Q: What does PET-OMat-S+D3(BJ) (machine-learned potential) give for monoclinic TeAsI [C2/m, No. 12]?
A: The volume is 31 Å^3/atom.

Q: What does DFT (LDA) give for ZrS2 [P63mc]?
A: The theoretical minimum vertical band gap is 1.329 eV.

Task: estimate the DFT-PBEsol result for tetragonal TiMgO3 [P4mm, No. 99] (remark: doubtful).
Answer: average electron effective mass 0.94 m₀

Q: What does DFT-r2SCAN give for CrGeO4 [P-421m] (on the lattice of MoGeO4)?
A: The theoretical electronic band gap is 0.0 eV.

Q: What does DFT-PBEsol give for FeCoPt2 [P4/mmm] (on the lattice of MoCoPt2)?
A: The electronic density of states near the Fermi level (within about 0.2 eV) is 0.766 states/eV per atom, the average Fermi velocity is 3.836 10⁵ m/s, the spin polarisation in the vicinity of the Fermi level is -44.55 %, the highest spin magnetic moment among all atomic sites is 3.036 Bohr magnetons, the MAE per atom (> 0 for easy axis) is 0.854 meV per atom and the Ku is 9.897 MJ/m³.

Task: estimate the optB86b-vdW result for orthorhombic Ga3Zr2 [Cmcm, No. 63] (remark: doubtful: it includes the strain energy of another functional's geometry).
Answer: heat of formation -0.6 eV/atom

Task: estimate the optB88-vdW result for orthorhombic ordered Ta2.5Nb2.5Mn [Pmm2, No. 25] (Pmm2 ordered phase, 34% dissimilar pairs) (remark: doubtful: it includes the strain energy of another functional's geometry).
Answer: total-energy difference E − E(ordered Pmmm) -3.422 meV per atom

Task: estimate the PET-OMat-S (machine-learned potential) result for cubic PbTh [Pm-3m, No. 221].
Answer: volume 31 Å^3/atom
Experiment gives PbTh (I41/amd) a volume of 29.15 Å³/atom (diffraction).

Q: What does PET-OMat-S (machine-learned potential) give for tetragonal ScY4P5 [I4/m, No. 87]?
A: The polycrystalline shear modulus in the Voigt-Reuss-Hill approximation is 56.19 GPa, the modulus of elasticity (Hill average) is 137.9 GPa, the single-crystal elastic constant C11 is 180.2 GPa, the single-crystal elastic constant C12 is 43.83 GPa, the single-crystal elastic constant C13 is 29.45 GPa and the single-crystal elastic constant C33 is 193.1 GPa.

Q: What does BEEF-vdW give for In3BN2Sb2 [Pm]?
A: The electronic density of states near the Fermi level (within about 0.2 eV) is 0.173 states/eV per atom.

Task: estimate the DFT-PBEsol result for tetragonal AlTlCu2Se4 [I-42m, No. 121].
Answer: volume 23 Å^3/atom

Q: What does DFT-PBEsol give for cubic CoSrBa2Se6 [Fm-3m, No. 225]?
A: The heat of formation is -1.0 eV/atom.

Q: What does DFT-PBEsol give for rhombohedral Sr2AsCl [R-3m, No. 166]?
A: The single-crystal elastic constant C13 is 19.26 GPa, the single-crystal elastic constant C33 is 39.22 GPa, the single-crystal elastic constant C44 is 18.89 GPa, the Poisson's ratio νH in the Hill approximation is 0.247, the polycrystalline longitudinal elastic wave velocity vl is 3.775 km s⁻¹ and the polycrystalline transverse sound velocity is 2.188 km s⁻¹.

Q: What does DFT-HSE06 give for Cu3P [Pm-3m]?
A: The lattice constant a is 4.406 Å, the density is 4.304 g/cm^3 and the mean nearest-neighbour distance is 2.203 Å.
Experiment gives Cu3P (P63cm) a density of 7.15 g/cm³.

Q: What does PET-OMat-S+D3(BJ) (machine-learned potential) give for K2NiF4-type Ca2SiO4 (P = 4 GPa)?
A: The volume is 10 Å^3/atom.
Experimentally, Ca2SiO4 (P21/c) at ambient pressure has a volume of 12.32 Å³/atom (diffraction).

Task: estimate the PBEsol+SOC result for gamma-MgH2.
Answer: average electron effective mass 0.52 m₀

Q: What does DFT-PBEsol give for tetragonal VO [I-4m2, No. 119] (remark: doubtful: the average over energy may be far from the value at the Fermi level itself, and can even change the other way)?
A: The electronic density of states near the Fermi level (within about 0.4 eV) is 0.672 states/eV per atom.

Task: estimate the DFT-HSE06 result for orthorhombic Ag3NiO6 [Cmmm, No. 65].
Answer: theoretical electronic band gap 0.0 eV

Task: estimate the SCAN result for GaBi [Pm-3m].
Answer: heat of formation 0.2 eV/atom

Task: estimate the SCAN+rVV10 result for rhombohedral Hf2NiFeO6 [R3, No. 146] (remark: doubtful).
Answer: harmonic average of the effective mass of holes over crystal directions 4.861 m₀

Q: What does DFT-r2SCAN give for L12 Pd3Ti [Pm-3m, No. 221] ((111)-plane biaxial strain: -1.2%)?
A: The theoretical electronic band gap is 0.0 eV.

Q: What does MACE-MPA-0 (machine-learned potential) give for tetragonal Zn3Pt4Ag [I4/mmm, No. 139]?
A: The volume is 15 Å^3/atom.

Q: What does HSE06+D3 give for triclinic C20H13Br2P [P-1, No. 2]?
A: The volume is 12 Å^3/atom.
Experimentally, it has a volume of 11.92 Å³/atom (170 K, diffraction).

Q: What does r2SCANh give for triclinic Hg3GeO4 [P1, No. 1] ((100)-plane biaxial strain: +1.5%)?
A: The theoretical electronic band gap is 2.7 eV.

Q: What does SevenNet-0 (machine-learned potential) give for rhombohedral Ag6SeO6 [R-3, No. 148] (remark: doubtful: it relaxed to a cell whose proportions differ from the given one's by over 8%; without LO-TO splitting)?
A: The top zone-centre optical mode is 522 cm^-1.

Task: estimate the DFT-HSE06 result for cubic Cu7ScO12 [Im-3, No. 204].
Answer: electronic density of states near the Fermi level (within about 0.4 eV) 0.209 states/eV per atom

Q: What does WC give for monoclinic InSn4AuSb4 [P2, No. 3] (P = 3 GPa)?
A: The electronic density of states near the Fermi level (within about 0.2 eV) is 0.485 states/eV per atom.

Task: estimate the HSE06+D3(BJ) result for trigonal W3NbS3Se5 [P3m1, No. 156] ((0001)-plane biaxial strain: +2%, cell clamped out of plane).
Answer: electronic density of states near the Fermi level (within about 0.4 eV) 0.203 states/eV per atom

Task: estimate the PET-MAD-S 1.6 (machine-learned potential) result for Ni2Pd4Cu3Sn3 [P3m1] (at 4 GPa).
Answer: volume 14 Å^3/atom

Q: What does DFT-r2SCAN give for InS [Fm-3m] (at 1.5 GPa)?
A: The electronic density of states near the Fermi level (within about 0.2 eV) is 0.459 states/eV per atom, the average Fermi velocity is 8.100 10⁵ m/s and the ΔH relative to I4/mmm is 127.1 meV per atom.

Task: estimate the rVV10 result for rhombohedral Co3RuNb2 [R-3m, No. 166] ((0001)-plane biaxial strain: +1.5%).
Answer: electronic density of states near the Fermi level (within about 0.2 eV) 1.563 states/eV per atom

Q: What does HSE06+D3 give for monoclinic N [C2/m, No. 12]?
A: The theoretical electronic band gap is 9.6 eV.
Experiment gives N2 (Pa-3) an optical gap of 8.5 eV (film, 6 K, VUV absorption).